TiTaSiGe (space group Pmm2) by r2SCAN meta-GGA => atomic volume 15.8 Å^3/atom
Ge$_3$Si$_3$N$_8$ (space group Pm, No. 6), -0.75% biaxial strain in the (100) plane by DFT (PBEsol) => cell length a 7.847 Å, cell parameter along the b axis 2.973 Å, lattice parameter c 7.773 Å, ρ 4.348 g/cm³, mean nearest-neighbour (NN) spacing 1.759 Å, shortest bond length from Ge to its first coordination sphere 1.802 Å
Hf$_3$O (space group R-3c, No. 167) by DFT (PBE) => ρ 13.25 g/cm³, mean nearest-neighbour (NN) spacing 2.249 Å, cell length a 5.583 Å, lattice parameter c 15.36 Å, average distance from the Hf site to its 2 nearest neighbors 2.249 Å
AgTlSe$_2$ (space group R-3m, No. 166) by DFT (PBEsol) => atomic volume 22.6 Å^3/atom [experiment: AgTlSe2 (P-31m): volume 28.01 Å³/atom (diffraction)]
magnesium cadmium chloride (MgCdCl4), ultrathin sheet, uniaxial strain ε_yy = -2%, y in-plane and ⊥ shortest lattice vector by PBE+D3(BJ) => electron affinity 3.43 eV
ScNiP (space group F-43m, No. 216) by DFT (PBEsol) => bulk elastic modulus 143 GPa
MgZnSi$_2$O$_6$ (space group Cm, No. 8), +0.5% biaxial strain in the (100) plane by PBE0@PBE => calculated minimum direct energy gap 6.368 eV
Pb$_2$SnTiO$_6$ (space group Amm2, No. 38), -1% biaxial strain in the (001) plane by WC => atomic volume 13.3 Å^3/atom